ZrS2 (P-3m1): calculated and measured properties

Bulk modulus
- calculated, vdW-DF-cx: 41.08 GPa
- calculated, PBE+D3(BJ): 39.31 GPa
- calculated, r2SCAN+rVV10: 37.71 GPa
- calculated, vdW-DF-C09: 44.46 GPa
- calculated, DFT (LDA): 46.02 GPa
- lab: 32.7 GPa (powder, synchrotron XRD without pressure medium)

Formation energy
- calculated, HSE06+D3: -1.75 eV/atom
- calculated, vdW-DF-cx: -1.624 eV/atom
- calculated, DFT (LDA): -1.77 eV/atom
- calculated, PBE+D3(BJ): -1.662 eV/atom
- calculated, PET-MAD-S 1.6+D3(BJ) (machine-learned potential): -1.895 eV/atom
- lab: -577.4 kJ/mol, or -1.995 eV/atom (formation enthalpy, hexagonal, 298 K)
- lab: -569 kJ/mol, or -1.97 eV/atom (formation enthalpy, trigonal)

Band gap
- calculated, LAK: 1.14 eV
- calculated, hybrid DFT (HSE06): 1.42 eV
- calculated, GW (G0W0@PBE): 1.47 eV
- calculated, HSE06+D3: 1.38 eV
- calculated, GW (G0W0@PBEsol): 1.45 eV
- calculated, WC: 0.59 eV
- calculated, DFT (LDA): 0.52 eV
- calculated, DD-r2SCANH with spin-orbit coupling: 1.52 eV
- calculated, optB88-vdW: 0.72 eV
- calculated, DFT-PBE: 0.65 eV
- calculated, DFT-PBEsol: 0.58 eV
- calculated, GW (G0W0@LDA): 1.52 eV
- calculated, DFT (r2SCAN): 0.96 eV
- calculated, vdW-DF-C09: 0.55 eV
- lab: 1.68 eV (C6, indirect)
- lab: 1.82 eV
- lab: 1.7 eV (1T)
- lab: 1.78 eV (single crystal, optical absorption)

Electronic dielectric constant
- calculated, HSE06+D3: 8.02
- calculated, PBE+D3(BJ): 10.12
- calculated, DFT-PBEsol: 10.55
- calculated, DFT (r2SCAN): 8.84
- lab: 9.23 (CdI2 type, in the basal plane, 298 K, infrared reflectance)

Lattice constant a
- calculated, PBE+D3(BJ): 3.634 Å
- lab: 3.66 Å (hexagonal)
- lab: 3.69 Å (CdI2 type (C6))
- lab: 3.68 Å (CdI2 type)

Static dielectric constant
- calculated, HSE06+D3: 27.9
- calculated, PBE+D3(BJ): 36.67
- lab: 34.5 (CdI2 type, in the basal plane, 298 K, from oscillator fit to reflectance, infrared reflectance)

Lattice thermal conductivity at 300 K
- calculated, Boltzmann equation in r2SCAN+rVV10: 12.29 W/(m K)
- calculated, Boltzmann equation in PET-OMAD, on a structure that the potential relaxed and DFT didn't, by the Boltzmann equation in a learned potential: 10.88 W/(m K)
- lab: 2.22 W/(m K) (thermal conductivity)